Formula & Symmetry & Case & Method & Atomic volume [Å³ per atom] & experiment \\
\hline
MgKSb & P4/nmm, tetragonal & - & PET-OMat-S (machine-learned potential) & 33 & volume 31.65 Å³/atom (diffraction) \\
ordered Ge0.875Si0.125 & P3m1, trigonal & - & GFN1-xTB (tight binding) & 24 & - \\
CuRuTaTi & F-43m, cubic & under 2 GPa & DFT (r2SCAN) & 15 & - \\
Ti2HfPb3S9 & Cmmm, orthorhombic & - & DFT (PBEsol) & 22 & - \\
CuS & P42/mmc & - & DFT (PBEsol) & 17 & CuS (P63/mmc): volume 16.97 Å³/atom (diffraction) \\
ordered In0.5Al0.5N & I-42d, tetragonal & - & DFT-LDA & 12 & - \\
GeO2 & P6_422, hexagonal & - & MACE-MPA-0+D3(BJ) (machine-learned potential) & 17 & GeO2 (P42/mnm): volume 9.22 Å³/atom (diffraction) \\
YAl2 & Fd-3m & - & DFT-LDA & 19 & - \\
ordered Hf0.25Zr0.75N & C2/m, monoclinic & -3% uniaxial strain parallel to [100] & DFT (r2SCAN) & 12 & - \\
ZrTi5 & P-6m2 & - & WC & 18 & - \\
TlAl2CAs & P4mm & - & DFT (PBEsol) & 20 & - \\
AgGaTe2 & I-42d & - & PET-OMat-S (machine-learned potential) & 32 & volume 29.51 Å³/atom (diffraction) \\
ordered Hf0.5Ti0.5O2 & P2_1, monoclinic & biaxially strained by -0.75% in the (001) plane & PET-OMat-S+D3(BJ) (machine-learned potential) & 10 & - \\
Ca2La & Fd-3m & - & DFT (r2SCAN) & 44 & - \\
ordered In0.5Al1.5O3 & Cm, monoclinic & biaxially strained by -0.75% in the (100) plane & DFT (PBEsol) & 11 & - \\
CoMoSi & Amm2, orthorhombic & +1.5% uniaxial strain parallel to [001] & PET-OMAD-S (machine-learned potential) & 12 & - \\
GaIn2ScO6 & P-6m2, hexagonal & under 4 GPa & PET-OMat-S (machine-learned potential) & 12 & - \\
ordered SrZr0.5Ti0.5O3 & P4mm, tetragonal & - & WC & 13 & - \\
Al2CuRh & P2/m, monoclinic & - & MACE-MPA-0 (machine-learned potential) & 14 & - \\
marcasite-type FeSe2 & - & - & MACE-MPA-0 (machine-learned potential) & 16 & volume 16.52 Å³/atom (198 K, diffraction) \\
ordered NbMoSe2.5S0.5 & Pm, monoclinic & biaxially strained by +2.4% in the (001) plane & DFT (PBE) & 20 & - \\
La4Rh3 & I-43d & +1.5% biaxial strain in the (110) plane & DFT (r2SCAN) & 26 & unstrained La4Rh3 (I-43d): volume 25.70 Å³/atom (diffraction) \\
ordered Mg0.5Zn0.5O & R-3m, rhombohedral & biaxially strained by -4.5% in the (0001) plane & DFT (r2SCAN) & 9 & - \\
Sc2Ge3Te6 & R3m, rhombohedral & biaxially strained by -1% in the (0001) plane & rev-vdW-DF2 & 28 & - \\